Within DFT (PBEsol), Zr substituting for Hf (next to 6 N) in Hf2Ti3CN4 [R3m] (16.7% Zr) is found to have an electronic density of states near the Fermi level (within about 0.4 eV) of 0.343 states/eV per atom.
Within optB88-vdW, the (010) surface of BiInS3 [P21/m] (3.9 Å film) (remark: doubtful: it includes the strain energy of another functional's geometry) is found to have a γ_surf of 0.39 J m⁻².
Within optB86b-vdW, a (0001) slab of D019 Zr3Al (5.0 Å thin film) (remark: doubtful: it includes the strain energy of another functional's geometry) is found to have a γ_surf of 1.87 J m⁻².
A (100) slab of monoclinic Pt3Se4Te2 [C2/m, #12] (10.1 Å thin film) was studied in DFT (PBE), where its average nearest-neighbor distance equals 2.527 Å, its geometric slab thickness excluding atomic radii equals 8.957 Å and its smallest interatomic separation equals 2.429 Å.
A (111) slab of α-Sn (7.5 Å film with H-terminated surfaces) was studied in revPBE+D3(BJ), where its electron affinity (EA) equals 4.24 eV.
Within DFT (PBE), a (11-20) slab of hexagonal HfMoN2 [P-6m2, #187] (5.5 Å thin film) is found to have a WF of 3.52 eV.
Within PET-OMat-S (machine-learned potential), the point defect Ga_Si (site 3 of 9) in monoclinic GeSi9C2 [Pm, #6] (substituted fraction x = 1/18) is found to have a substitution energy E_sub of -0.13 eV.
A (100) slab of orthorhombic Al3As2Sb [Imm2, #44] (6.2 Å thin film) was studied in DFT (PBEsol), where its average nearest-neighbor distance equals 2.485 Å, its geometric slab thickness excluding atomic radii equals 4.823 Å and its smallest interatomic separation equals 2.432 Å.
Within MACE-MPA-0 (machine-learned potential), Y3ScGaInN6 [Cm] is found to have a Debye temperature from elastic constants of 444.5 K.
Within DFT (PBEsol), the (001) surface of Ba2ZnO3 [C2/c] (12.4 Å film) is found to have a γ_surf of 0.78 J m⁻².
Within DFT (PBEsol), a (001) slab of Na2SO4-V (15.4 Å thin film) is found to have an average nearest-neighbor distance of 1.729 Å, a geometric slab thickness excluding atomic radii of 14.04 Å and a smallest interatomic separation of 1.484 Å.
trigonal YBr [P-3m1, #164] was studied in DFT-LDA, where its calculated E_g equals 0.00 eV.
Within DFT (PBE), Pb substituting for Fe in rhombohedral BiFeO3 [R3c] (1 in 6) is found to have a calculated widest DOS gap near the Fermi level E_F of 0.373 eV and a calculated energy of the lowest unoccupied state relative to the highest occupied state of 0.373 eV.
Within DFT-LDA, the point defect As_Si in cubic NiSi2 [Fm-3m, #225] (substituted fraction x = 1/16) (remark: doubtful: it includes the strain energy of another functional's geometry) is found to have a substitution energy E_sub of 0.86 eV.
Within DFT (PBE), the point defect Al_Ni in cubic NiZrF6 [Fm-3m, #225] (substituted fraction x = 1/4) is found to have a net spin magnetic moment per cell of 5 μ_B and a maximum local spin moment of 1.467 μ_B.
Within r2SCAN meta-GGA, the point defect As_Te (next to 4 Cd) in trigonal MgCd2SeTe2 [P3m1, #156] (substituted fraction x = 1/8) is found to have a cell length a of 4.441 Å, a c lattice constant of 11.07 Å, a mean dopant–neighbour distance over the 4 closest atoms of 2.591 Å and an atomic volume change ΔΩ/Ω_0 of -2.272 %.
Within DFT (PBEsol), the (010) surface of Pt2Mo-type VNi2 [Immm] (3.5 Å film) is found to have an average nearest-neighbor distance of 2.381 Å, a geometric slab thickness excluding atomic radii of 1.742 Å and a smallest interatomic separation of 2.381 Å.
Within DFT (PBEsol), orthorhombic Si3C2Ge [C2221, #20] is found to have a volume of 13.3 Å3/atom.
A (11-20) slab of rhombohedral CoPtSi4 [R-3m, #166] (7.7 Å thin film) was studied in DFT (PBE), where its WF equals 5.10 eV.
A (001) slab of tetragonal LiGaO2 [P41212, #92] (9.6 Å thin film) was studied in HSE06@PBE, where its electron affinity (EA) equals 3.32 eV.
Within HSE06@PBE, the (10-10) surface of wurtzite GaN [P63mc] (5.5 Å film) is found to have an electron affinity (EA) of 3.52 eV. Measurements on the (10-10) surface of GaN (P63mc) find an electron affinity of 4.06 eV ((10-10) face, scanning tunnelling spectroscopy in vacuum).
Within DFT-LDA, a (100) film of WGeSi (about 8 Å thick, with C for the outermost Ge) is found to have a WF of 4.97 eV.
Within DFT (PBEsol), Te substituting for As (next to 3 Al and 1 Ga) in Ga2AlAs3 [P3m1] (1 in 12) (remark: doubtful) is found to have a substitution energy E_sub of 0.86 eV.
A sheet of monoclinic Bi3SbSe3Te3 [Pm, #6] (1 ML) was studied in DFT-LDA, where its calculated smallest valence-to-conduction band gap at the same k-point equals 1.150 eV.
The point defect Ta_Zr in rhombohedral Hf2Zr2CN3 [R-3m, #166] (substituted fraction x = 1/8) was studied in r2SCAN meta-GGA, where its cell length a equals 3.233 Å, its c lattice constant equals 31.62 Å, its mean dopant–neighbour distance over the 6 closest atoms equals 2.259 Å and its atomic volume change ΔΩ/Ω_0 equals -0.817 %.
Within DFT (PBEsol), rhombohedral ScIn3O6 [R3, #146] (remark: doubtful) is found to have a hole effective mass (harmonic mean over directions) of 2.016 m_e.
Within RPBE, rhombohedral TiInO3 [R3c, #161] is found to have a calculated E_g of 0.00 eV.
Within DFT (PBEsol), Al substituting for Si in beta-Y2Si2O7 [C2/m] (16.7% Al) is found to have a cell length a of 6.807 Å, a unit-cell parameter b of 9.077 Å, a c lattice constant of 4.805 Å, a mean dopant–neighbour distance over the 4 closest atoms of 1.761 Å and an atomic volume change ΔΩ/Ω_0 of 1.605 %.
A neutral Sb vacancy in FeSbO4 [Cmmm] (24-atom cell) was studied in optB88-vdW (remark: doubtful), where its net spin magnetic moment per cell equals 0.024 μ_B and its maximum local spin moment equals 2.762 μ_B.
A (010) slab of orthorhombic MgCd3O4 [Amm2, #38] (8.6 Å thin film) was studied in DFT (PBEsol), where its γ_surf equals 0.82 J m⁻².
A (111) film of AuGa2 (roughly 14 angstroms thick) was studied in PW91, where its calculated E_g equals 0.00 eV.
rhombohedral SnPb3C2Ge2 [R3m, #160] was studied in DFT (PBEsol), where its calculated E_g equals 0.00 eV.